Computed values

Calculations on tetragonal Pb2HfTiO6 [I4mm, #107] with HSEsol yield a computed smallest direct gap of 3.692 eV.
With DFT-PBEsol, we obtain for GaInO3 [C2/m] (at 8 GPa) a computed bandgap of 1.58 eV. As measured, GaInO3 (β-Ga2O3 type, C2/m) at ambient pressure has a band gap of 3.3 eV (approximate).
Calculations on hexagonal TbYAl4 [P6/mmm, #191] with DFT-PBEsol yield a cell volume per atom of 20.4 Å^3/atom.
Calculations on monoclinic Pb2SiSe4 [P21/c, #14] with DFT-r2SCAN yield a directional harmonic mean hole mass ⟨1/m_h*⟩⁻¹ of 0.496 m_e.
With DFT-PBEsol, we obtain for Ir2Pd4Ge2Si [Pm] (remark: doubtful: it includes the strain energy of another functional's geometry) an enthalpy of formation of -0.44 eV atom⁻¹.
Calculations on zinc-blende GaAs [F-43m] (+1% uniaxial strain along [110]) with GFN1-xTB (tight binding) yield a lowest ω_opt(Γ) (< 0 if imaginary) of 208.8 1/cm.
Calculations on tetragonal PtNi3Ge4 [P4/mmm, #123] with DFT-PBE yield a cell volume per atom of 14.1 Å^3/atom.
Calculations on Y2Sc5GaN8 [P4/mmm] (+2% biaxial strain in the (001) plane) with DFT-r2SCAN yield a lowest ω_opt(Γ) (< 0 if imaginary) of -193.1 1/cm.
Calculations on trigonal MnNiPI [P3m1, #156] with DFT-PBE yield a magnetic moment of 0.76 Bohr magnetons per atom.
Calculations on a 2D sheet of As with DFT-PBEsol (remark: doubtful: the gap is so narrow that the bands may be crossed or inverted) yield a computed bandgap of 0.12 eV.
With DFT-PBE, we obtain for D022 TaAl3 [I4/mmm] a cell volume per atom of 15.9 Å^3/atom. Experiment gives it a volume of 15.75 Å³/atom (293 K, diffraction).
With DFT-PBEsol, we obtain for tetragonal HfTa3NbC5 [I4mm, #107] (ε_biax = +0.75% in the (100) plane) a cell volume per atom of 11.3 Å^3/atom.
Calculations on rhombohedral ScSb3Se2Te4 [R3m, #160] with DFT (LDA) (remark: doubtful: the gap is so narrow that the bands may be inverted) yield a directional harmonic mean hole mass ⟨1/m_h*⟩⁻¹ of 0.170 m_e.
With PBE+D3(BJ), we obtain for monoclinic CuZnAsCl [Cm, #8] a computed bandgap of 0.00 eV.
With MACE-MPA-0 (machine-learned potential), we obtain for hexagonal WO3 [P6/mmm, #191] a modulus of rigidity (Hill average) of 97.61 GPa, a Young's modulus E in the Hill approximation of 244.2 GPa, an energy difference ΔE with respect to the P4/ncc phase of 4.32 meV/atom, a Poisson's ratio (Voigt–Reuss–Hill average) of 0.251, a polycrystalline longitudinal elastic wave velocity v_l of 6.916 km/s and a shear sound speed (polycrystalline) of 3.990 km/s.
Calculations on tetragonal Cs2SnGeCl6 [P4/m, #83] with DFT-PBEsol yield an effective mass of electrons of 0.14 m_e.
Calculations on AuAl [Cmmm] with r²SCAN+D3(BJ) yield an enthalpy of formation of -0.27 eV atom⁻¹. In the lab, AuAl (β) shows a formation enthalpy of -77.4 kJ/mol.
Calculations on tetragonal HfGeTi2O8 [P422, #89] (at p = 15 GPa) with DFT-PBE yield a (V − V_0)/V_0 of -6.269 %.
Calculations on tetragonal RuCoSi3 [P-4c2, #116] with DFT-PBE yield a cell volume per atom of 13.2 Å^3/atom.
Calculations on hexagonal ScPbPBr2 [P-6m2, #187] (at p = 1.5 GPa) with r²SCAN+rVV10 yield a (V − V_0)/V_0 of -7.860 %.
Calculations on trigonal W2Re2S7Se [P3m1, #156] with PBE+D3(BJ) yield an enthalpy of formation of -0.65 eV atom⁻¹.
With PBE+rVV10L, we obtain for a sheet of BiInSe3 (+3% biaxial strain in its plane) (remark: doubtful) an ionization potential of 5.98 eV.
With PET-MAD-S 1.6 (machine-learned potential), we obtain for cubic Al4Sb3As [P-43m, #215] an enthalpy of formation of -0.33 eV atom⁻¹.
With DFT-PBE, we obtain for MgHfO3 [C2/m] an ε_s of 10.3.